## InGa5Al2N8 (C222)
HSE06 results
calculated widest gap near the Fermi level: 3.016 eV
calculated gap between filled and empty levels: 3.016 eV

## Al4PAs3 (P-4m2, #115), Si on the P site (Si_P), 1 of 4 replaced
HSE06 results
calculated widest gap near the Fermi level: 1.427 eV
calculated gap between filled and empty levels: 0.000 eV
largest spin moment on one atom: 0.235 μB

## Hf3ZrO8 (I-42m, #121), neutral Hf monovacancy (V_Hf) (site 1 of 2), 24-atom supercell
r2SCAN+rVV10 results
calculated widest gap near the Fermi level: 3.263 eV
calculated gap between filled and empty levels: 0.716 eV

## chalcopyrite copper gallium selenide, Te on the Ga site (Te_Ga), 1 of 8 replaced
HSE06 results
calculated widest gap near the Fermi level: 0.674 eV
calculated gap between filled and empty levels: 0.000 eV
experiment: undoped CuGaSe2 (I-42d): band gap = 1.63 eV

## Cd4S3Te (P-4m2, #115)
HSE06 results
calculated widest gap near the Fermi level: 1.405 eV
calculated gap between filled and empty levels: 1.405 eV

## SrYAuSe3 (Cmcm, #63), Lu on the Y site (Lu_Y), Lu doping level: 25%
MS1 results
calculated widest gap near the Fermi level: 1.446 eV
calculated gap between filled and empty levels: 1.446 eV

## In3Al2P5 (Cm, #8)
r2SCAN results
calculated widest gap near the Fermi level: 1.569 eV
calculated gap between filled and empty levels: 1.569 eV
experiment: In3Al2P5 (alloy, P63mc): band gap = 2.23 eV (nanostructure, 300 K, photoluminescence)

## Cd5HgS3Se3 (Cm, #8), neutral S self-interstitial (S_i), 36-atom supercell
HSE06 results
calculated widest gap near the Fermi level: 1.312 eV
calculated gap between filled and empty levels: 1.312 eV

## α-magnesium sesquicarbide, O on the C site (O_C) (5-fold site), O doping level: 16.7%
HSE06 results
calculated widest gap near the Fermi level: 1.764 eV
calculated gap between filled and empty levels: 1.764 eV

## LuIn8As9 (Cm, #8), middle pair
HSE06 results
calculated widest gap near the Fermi level: 0.853 eV
calculated gap between filled and empty levels: 0.853 eV
interaction energy of the pair (negative for attraction): -0.029 eV

## CaMgVO4F (C2/c)
HSE06 results
calculated widest gap near the Fermi level: 5.630 eV
calculated gap between filled and empty levels: 5.630 eV

## SiN2 (Pa-3)
vdW-DF-cx results
calculated widest gap near the Fermi level: 5.338 eV
calculated gap between filled and empty levels: 5.338 eV